| Formula | Space group | System | Theory | Volume [Å³ per atom] | expt. |
|---|---|---|---|---|---|
| C₂₆H₁₂Br₄FeO₂S₁₂ | C2/c | +2% isotropic strain within the (001) plane | rVV10 | 15.1 | unstrained C26H12Br4FeO2S12 (C2/c): volume = 15.47 Å³/atom (296 K, diffraction) |